Computed values

formula & symmetry & system & experiment & theory & remark & result \\
\hline
ordered W$_{0.375}$Mo$_{0.625}$N & P3m1 & - & - & DFT-PBE & - & density of states within about 0.4 eV of the Fermi level 0.382 states/eV per atom \\
SrZrO3 & Imma & - & SrZrO3 (Pnma): density 5.48 g/cm³ & DFT-PBE & - & density 5.302 g/cm³; mean distance to the nearest neighbour 2.193 Å; lattice constant a 5.869 Å; lattice constant b 8.239 Å; lattice constant c 5.876 Å; shortest distance from Zr to another atom 2.109 Å \\
Pb3HfNb2O9 & Cmmm & +1% biaxial strain in the (100) plane & - & WC & - & calculated band gap 0.00 eV \\
rock-salt SrTe & - & +3% (001) biaxial strain, out-of-plane dimension fixed & - & DFT-PBEsol & doubtful & electron effective mass 0.36 m_e \\
Ga$_2$AlAs$_3$ (gallium aluminum arsenide) & I$\bar{4}$m2 & - & - & DFT-PBE & - & calculated band gap 0.63 eV \\
Ba$_2$ZrMoO$_6$ (barium zirconium molybdenum oxide) & Fm$\bar{3}$m & -2.4% [111] uniaxial strain & - & DFT-PBEsol & - & volume 13.7 Å³/atom \\
rock-salt TiN & Fm-3m & - & density 5.388 g/cm³ (cubic, Fm3m, theoretical (X-ray) density), a = 4.242 Å (fcc rocksalt, ceramic, X-ray diffraction) & DFT-PBE & - & density 5.350 g/cm³; mean distance to the nearest neighbour 2.126 Å; lattice constant a 4.251 Å; mean distance from the Ti site to its 6 nearest neighbours 2.126 Å \\
PtIn2 & Fm-3m & - & - & DFT (r2SCAN) & - & bulk modulus 108 GPa \\